Formula	Space group	System	Theory	Remark	Work function [eV]	experimental value
TiTa	Cmmm	(0 1 0) surface, 8.0 Å film	PBEsol	-	3.3	-
AgSnMnTe3	-	(001) film, about 9 Å thick (on the ordered crystal's own axes)	PBEsol	-	4.7	-
Ta5Ru	C2/m	(1 1 0) surface, 9.2 Å film	optB86b-vdW	-	4.0	-
Ba2Cu3Se2O2	I4/mmm	(1 0 0) surface, 6.0 Å film	r2SCAN	doubtful	3.8	-
Hf2RuAu6	C2/m	(100) surface, 12.0 Å film	HSE06	-	4.3	-
CrIr5	P-62m	(10-10) surface, 12.2 Å film	HSE06	doubtful: the cells may be in different spin or electronic states, so their differences needn't come from the stated change	4.9	-
ScFe4Si2	P42/mnm	(001) surface, 7.4 Å film	HISS	doubtful	4.4	-
V5Pd7	C2/m	(1 0 0) surface, 12.2 Å film	PBEsol	-	4.5	-
SrAu2AgAl2	P-3m1	(10-10) surface, 11.5 Å film	HSE06	-	4.2	-
MoCo2Al	P4/mmm	(110) surface, 3.8 Å film	MS1	-	4.5	-
Y4ZnGa3	Imm2	(1 0 0) surface, 4.0 Å film	BEEF-vdW	-	3.0	-
Sc4S	R-3m	(10-11) surface, 8.8 Å film	HSE06	doubtful: the cells may differ in a second way, such as a distortion that only some of them made, so their differences needn't come from the stated change	3.6	-
LiBa2RuO6	Fm-3m	(1 1 0) surface, 5.6 Å film	PBEsol	-	4.7	-
MgCu2In	-	(110)-oriented film, about 11 Å thick, with Au for the outermost Cu	r2SCAN	-	4.2	-
delta-Pd2Al3	-	(10-10) surface, 7.3 Å film	v2-sregTM	-	4.6	-
monoclinic 1T'-tungsten telluride	-	2D slab, 4 layers	rVV10	-	4.6	WTe2 (Pmn21): work function = 4.9 eV ((001) face, laser ARPES)